Computed values

Experimentally, HgSO4 (Pmn21) has a band gap of 4.13 eV (298 K, UV-Vis-NIR transmittance). LDA gives HgSO4 (space group F-43m, No. 216) a theoretical bandgap of 2.20 eV.

PBEsol predicts that ordered Ge0.5Sn0.25Si0.25O2 (space group Pm, No. 6) (+1% biaxial strain in the (001) plane, other dimensions held) has a theoretical smallest direct gap of 1.448 eV.

r2SCAN predicts that Fe3CoPtNi (space group P3m1) has a density of states within about 0.2 eV of the Fermi energy of 0.589 states/eV per atom, a spin polarization near the Fermi level of -58.30 % and a highest spin magnetic moment among all atomic sites of 2.881 μ_B.

AM05 predicts that 3C-SiC (space group F-43m) has an energy difference ΔE with respect to the R3m phase of 0.24 meV/atom.

PBE+D3(BJ) predicts that ordered AlSe0.625S0.375 (space group Cm, No. 8) (remark: doubtful) has an electron effective mass m* of 0.49 m₀.

PBE predicts that rock-salt SnAs (space group Fm-3m) has a density of states within about 0.2 eV of the Fermi energy of 0.312 states/eV per atom, a ⟨vF⟩ of 15.01 10⁵ m/s, a direction-averaged ωp of 8.861 eV and a direction-averaged resistivity scaling figure of merit (ρ0λ) of 9.302 10⁻¹⁶ Ω m².

PBEsol predicts that CsTlCl3 (space group Fm-3m) (-1% uniaxial strain along [110]) has a volume of 33.5 Å³ per atom.

HSE06@PBE predicts that ordered Mo0.75W0.25S1.25Se0.75 (space group P3m1, No. 156) (-0.8% biaxial strain in the (0001) plane) has a theoretical smallest direct gap of 2.120 eV.